DFT results

When K₂ZnB₂O₅ in C2/c, monoclinic is calculated with HSE06, the calculated band gap E$_g$ is 5.47 eV.
We ran HSE06 on orthorhombic CaAlSnN$_3$ in Pmc2$_1$ and found that its calculated band gap E$_g$ is 2.60 eV.
When tetragonal LuZnBe(PO$_4$)F$_4$ in I$\bar{4}$m2 is calculated with r2SCAN, the calculated band gap E$_g$ is 5.08 eV.
When orthorhombic Hf$_3$Si$_2$As$_4$ in Pmmn is calculated with r2SCAN, the calculated band gap E$_g$ is 0.00 eV.
We ran HSE06 on Cs2SnO3 in Cmc21 and found that its calculated band gap E$_g$ is 3.72 eV.
When cubic KNaHgTe in F$\bar{4}$3m is calculated with G0W0 with spin-orbit coupling, the calculated band gap E$_g$ is 2.25 eV.
When monoclinic ordered Ga$_{0.5}$Al$_{0.5}$S in C2/c is calculated with HSE06, the calculated band gap E$_g$ is 2.28 eV.
We ran HSE06 on Mo3Te4 in R-3 and found that its calculated band gap E$_g$ is 0.00 eV. When Mo3Te4 (R-3) is measured, the band gap is 0 eV (hR15, a metal, no gap).
We ran HSE06 on tetragonal NaZnSbSe$_4$ in I$\bar{4}$ and found that its calculated band gap E$_g$ is 2.34 eV.
When HgCd4Te5 in R3m is calculated with HSE06, the calculated band gap E$_g$ is 1.03 eV. Measurements on HgCd4Te5 (alloy, F-43m) find a band gap of 1.05 eV (300 K, optical transmission).
When monoclinic Lu$_3$NbO$_7$ in Cm is calculated with HSE06, the calculated band gap E$_g$ is 4.51 eV. Experimentally, Lu3NbO7 (alloy, Fm-3m) has a band gap of 3.8 eV (absorption edge in optical transmission).
When Cu2SiSe2S in Cmc21 is calculated with HSE06, the calculated band gap E$_g$ is 1.90 eV.
When orthorhombic InNHF in P2$_1$2$_1$2$_1$ is calculated with HSE06+D3, the calculated band gap E$_g$ is 3.48 eV.
When tetragonal Mg$_4$Ti$_3$O$_{10}$ in I4$_1$/a is calculated with HSE06, the calculated band gap E$_g$ is 4.77 eV.
When tetragonal U$_8$Al$_{23}$ in P4/mmm (nonmagnetic calculation) is calculated with r2SCAN, the calculated band gap E$_g$ is 0.00 eV.
When trigonal Ni$_5$Al$_4$Sn$_2$ in P$\bar{3}$m1 is calculated with r2SCAN, the calculated band gap E$_g$ is 0.00 eV.
When triclinic ordered In$_{0.2}$Ga$_{0.7}$Al$_{0.1}$As in P1 is calculated with G0W0 with spin-orbit coupling, the calculated band gap E$_g$ is 1.33 eV.
We ran r2SCANh on Al38VN39 in P31m and found that its calculated band gap E$_g$ is 2.17 eV.
When tetragonal Mg$_4$As$_2$Te in I$\bar{4}$m2 is calculated with HSE06, the calculated band gap E$_g$ is 2.08 eV.
We ran DD-r2SCANH with spin-orbit coupling on orthorhombic ZnBe$_3$Te$_4$ in Pmn2$_1$ and found that its calculated band gap E$_g$ is 2.61 eV.
When NaSrInO3 in C2/m is calculated with HSE06, the calculated band gap E$_g$ is 3.93 eV.
When hexagonal Be$_4$Si$_3$BC$_3$N in P6$_3$mc is calculated with HSE06 with spin-orbit coupling, the calculated band gap E$_g$ is 1.61 eV.
When orthorhombic PtSiS in Pbca is calculated with HSE06, the calculated band gap E$_g$ is 1.84 eV.
When orthorhombic Ge$_2$Si$_{11}$ in Pnma is calculated with HSE06, the calculated band gap E$_g$ is 1.26 eV.
We ran HSE06 on tetragonal ordered Cd$_{0.5}$Zn$_{0.5}$Te in I$\bar{4}$2d and found that its calculated band gap E$_g$ is 1.88 eV.
When B2 RuAl in Pm$\bar{3}$m is calculated with r2SCAN, the calculated band gap E$_g$ is 0.00 eV. In the lab, RuAl (Pm-3m) shows a band gap of 0 eV (metallic, no gap).
When tetragonal ordered Mg$_{0.5}$Zn$_{0.5}$Te in I$\bar{4}$2d is calculated with HSE06, the calculated band gap E$_g$ is 2.79 eV.
When 2H-NbS$_2$ is calculated with r2SCAN+rVV10, the calculated band gap E$_g$ is 0.15 eV. In experiments on NbS2 (P63/mmc), the band gap is 0 eV (2H, a metal, no gap).
When tetragonal ordered Hf$_{0.5}$Zr$_{0.5}$C in I4$_1$/amd is calculated with r2SCAN, the calculated band gap E$_g$ is 0.00 eV.
We ran HSEsol on SrGeO3 in P-1 and found that its calculated band gap E$_g$ is 5.40 eV. Experiment gives SrGeO3 (cubic perovskite, Pm-3m) a band gap of 2.7 eV.
When tetragonal CsRb$_5$Mg$_5$Br$_2$Cl$_{14}$ in I4mm is calculated with HSE06, the calculated band gap E$_g$ is 5.68 eV.
We ran HSE06 on rhombohedral Ca$_3$Ag$_6$As$_4$S$_{12}$ in R3 and found that its calculated band gap E$_g$ is 3.14 eV.